First-principles data

compound & symmetry & case & functional & remark & volume [Å³/atom] & measured \\
\hline
CoPt4Ni3 & I4/mmm & at 3 GPa & EAM (force field) & - & 12.5 & - \\
Cu$_{3}$AgPb$_{2}$Te$_{6}$ & P1 & uniaxially strained by -1.5% along [001] & r²SCAN & - & 30.8 & - \\
Ba$_{3}$In$_{2}$As$_{2}$P$_{2}$ & Cm & biaxially strained by -0.75% in the (001) plane & PBEsol & - & 29.1 & - \\
Tl$_{2}$PbZn$_{2}$S$_{4}$ & C2/m & - & HSE06 & - & 25.6 & - \\
CuSnSb$_{2}$ & I$\bar{4}$2d & biaxially strained by -1.5% in the (001) plane & SevenNet-l3i5 (machine-learned potential) & - & 29.7 & - \\
PtRhNiAl$_{3}$ & P4mm & uniaxially strained by -1.2% along [110] & SevenNet-l3i5 (machine-learned potential) & - & 13.5 & - \\
SrCd$_{6}$As$_{2}$ & P4/mmm & at 3 gigapascals & PBEsol & - & 21.3 & - \\
Fe$_{7}$Co$_{9}$ & I4/mmm & - & PBEsol & doubtful & 10.2 & - \\
C$_{4}$H$_{6}$O$_{2}$Te$_{2}$ & P$\bar{1}$ & - & PET-OMAD-S+D3(BJ) (machine-learned potential) & - & 12.0 & - \\
Fe$_{2}$TlTe$_{3}$ & Cmcm & ↑↑ spin arrangement & MS0 & doubtful & 27.9 & - \\
rock-salt ScN & Fm-3m & +0.75% biaxial strain in the (110) plane & OFR2 & - & 11.4 & unstrained ScN (Fm-3m): volume 10.94 Å³/atom (diffraction) \\
Sc$_{3}$Ga$_{2}$Al$_{3}$As$_{8}$ & Cmm2 & - & PET-OMAD-S (machine-learned potential) & - & 24.6 & - \\
CdSeO4 & Cmcm & - & HISS & - & 14.4 & - \\
InGa6P5As2 & R3m & - & MACE-MPA-0 (machine-learned potential) & - & 22.4 & - \\
C12H8Br2AuN4 & P-1 & - & rVV10 & - & 12.6 & - \\
Ga$_{3}$BN$_{3}$P & Cm & at 9 gigapascals & r²SCAN & - & 11.3 & - \\
TaNi$_{6}$Cd & P4/mmm & biaxially strained by -2% in the (001) plane & SevenNet-l3i5 (machine-learned potential) & - & 12.4 & - \\
Zr$_{3}$PtPdNiAl$_{3}$ & P$\bar{6}$2m & - & r²SCAN & - & 17.1 & - \\
Ca$_{2}$Ni$_{4}$AgP$_{3}$ & P$\bar{4}$m2 & - & PBEsol & - & 14.7 & - \\
AgNiAl$_{2}$ & Pmma & - & PBEsol & - & 14.1 & - \\
NbCo$_{3}$Si$_{2}$ & P4/mmm & - & MACE-MPA-0 (machine-learned potential) & - & 11.9 & - \\
MnRh$_{2}$Al$_{4}$ & R$\bar{3}$m & - & PBEsol & - & 14.5 & - \\
TiCu5 & F-43m & +1.5% uniaxial strain along [110] & HSE06 & - & 12.9 & - \\
zinc-blende BeSe & F-43m & -1% biaxial strain in the (111) plane & PBEsol & - & 16.7 & - \\
LiTiRhSn & F-43m & - & M06-SX & - & 15.1 & - \\
Au$_{4}$Ag$_{4}$Ge & I4/mmm & - & HSE06 & - & 17.6 & - \\
Sc$_{4}$CSeS$_{2}$ & Cmmm & - & PET-OMAD-S (machine-learned potential) & - & 16.5 & - \\
Sr$_{2}$PtCd & R3m & - & PBEsol & - & 34.8 & - \\
FeNi$_{6}$Cu & P4/mmm & - & r²SCAN & - & 10.8 & - \\
Li2HgSiS2Se2 & Fmm2 & - & LDA & - & 20.9 & - \\
V$_{3}$RhPt$_{4}$ & Amm2 & at 8 gigapascals & PBEsol & - & 13.6 & - \\
Ru$_{4}$Pt & Immm & - & PBEsol & - & 13.7 & - \\